First-principles data

Calculations on CsRb2VO4 (I-42m) (at 2.5 GPa) with r2SCAN meta-GGA yield a lowest Γ-point phonon frequency excluding acoustic modes (imaginary reported as negative) of 38.44 cm⁻¹, a direction-averaged optical dielectric constant of 2.873, a n_∞ (orientational average) of 1.695 and a birefringence Δn (n_e − n_o) of 0.004.
Calculations on ZnSnPAs (R3m) with PET-OMAD-S (machine-learned potential) yield a lowest Γ-point phonon frequency excluding acoustic modes (imaginary reported as negative) of 49.39 cm⁻¹, an orientation-averaged phonon thermal conductivity at 300 K of 16.96 W/m·K, a 300 K lattice thermal conductivity (LTC) transverse to the c axis of 20.88 W/m·K, a c-axis component of the lattice thermal conductivity tensor at 300 K of 9.129 W/m·K and an average lattice thermal conductivity of the isotopically pure crystal at 300 K of 17.91 W/m·K. In experiments on ZnSnPAs (alloy, I-42d), the thermal conductivity is 2.3 W/(m K) (300 K, flash thermal diffusivity).
Calculations on AgHg2ScSe4 (I-42m) with r2SCAN meta-GGA yield a lowest Γ-point phonon frequency excluding acoustic modes (imaginary reported as negative) of 16.36 cm⁻¹.
With GGA-PBEsol, we obtain for B5P3AsSb (R3m) a lowest Γ-point phonon frequency excluding acoustic modes (imaginary reported as negative) of 89.91 cm⁻¹.
Calculations on Al2Se2Te (Immm) with PET-OMAD-S (machine-learned potential) yield a lowest Γ-point phonon frequency excluding acoustic modes (imaginary reported as negative) of -29.54 cm⁻¹.
Calculations on rock-salt CaO (Fm-3m) (+1.6% biaxial strain in the (111) plane) with DFT-LDA yield a lowest Γ-point phonon frequency excluding acoustic modes (imaginary reported as negative) of 273.1 cm⁻¹, a direction-averaged optical dielectric constant of 3.865, a n_∞ (orientational average) of 1.966 and a birefringence Δn (n_e − n_o) of -0.011. Experimentally, unstrained CaO (Fm-3m) has a refractive index of 1.838 (free lime in clinker). Experimentally, unstrained CaO (NaCl type, Fm-3m) has an electronic permittivity of 3.28.
With GGA-PBEsol, we obtain for cubic barium fluoride (-3% biaxial strain in the (001) plane) a lowest Γ-point phonon frequency excluding acoustic modes (imaginary reported as negative) of 195.4 cm⁻¹, an orientation-averaged phonon thermal conductivity at 300 K of 9.750 W/m·K, a 300 K lattice thermal conductivity (LTC) transverse to the c axis of 9.503 W/m·K, a c-axis component of the lattice thermal conductivity tensor at 300 K of 10.24 W/m·K and an average lattice thermal conductivity of the isotopically pure crystal at 300 K of 9.783 W/m·K. In the lab, unstrained BaF2 (Fm-3m) shows a thermal conductivity of 0.109 W/(cm K) (single crystal, 305 K). In the lab, unstrained BaF2 (fluorite, Fm-3m) shows a thermal conductivity of 0.12 W/(cm K) (single crystal, 273 K).
With PBEsol+D3(BJ), we obtain for H4GeNCl3 (R3) (at 2 GPa) a lowest Γ-point phonon frequency excluding acoustic modes (imaginary reported as negative) of 59.62 cm⁻¹.
With r2SCAN meta-GGA, we obtain for CdZn3STe3 (R3m) a lowest Γ-point phonon frequency excluding acoustic modes (imaginary reported as negative) of 49.86 cm⁻¹, a direction-averaged optical dielectric constant of 7.311 and a n_∞ (orientational average) of 2.704.
Calculations on ZrPtGa (P6_3/mmc) with BEEF-vdW yield a lowest Γ-point phonon frequency excluding acoustic modes (imaginary reported as negative) of 66.84 cm⁻¹.
With GGA-PBEsol, we obtain for indium vanadate (InVO4) (F-43m) (on the lattice of InTaO4) a lowest Γ-point phonon frequency excluding acoustic modes (imaginary reported as negative) of 140.4 cm⁻¹.
Calculations on CrSi2-type tantalum digermanide (+2.25% shear strain between [0001] and [1-100]) with GGA-PBEsol yield a lowest Γ-point phonon frequency excluding acoustic modes (imaginary reported as negative) of 71.88 cm⁻¹.
Calculations on AlInPBi (Pmm2) with GGA-PBEsol yield a lowest Γ-point phonon frequency excluding acoustic modes (imaginary reported as negative) of 39.79 cm⁻¹.
Calculations on emplectite CuBiS2 with r2SCAN meta-GGA yield a lowest Γ-point phonon frequency excluding acoustic modes (imaginary reported as negative) of 26.54 cm⁻¹, an orientation-averaged phonon thermal conductivity at 300 K of 2.773 W/m·K and an average lattice thermal conductivity of the isotopically pure crystal at 300 K of 2.776 W/m·K. As measured, it has a thermal conductivity of 0.5 W/(m K) (300 K).
With DFT-LDA, we obtain for ordered In0.4Al0.6P (I-4m2) (at 3 GPa) a lowest Γ-point phonon frequency excluding acoustic modes (imaginary reported as negative) of 53.64 cm⁻¹.
With SevenNet-0 (machine-learned potential), we obtain for Sr2AlBiO6 (I4/m) a lowest Γ-point phonon frequency excluding acoustic modes (imaginary reported as negative) of -50.42 cm⁻¹.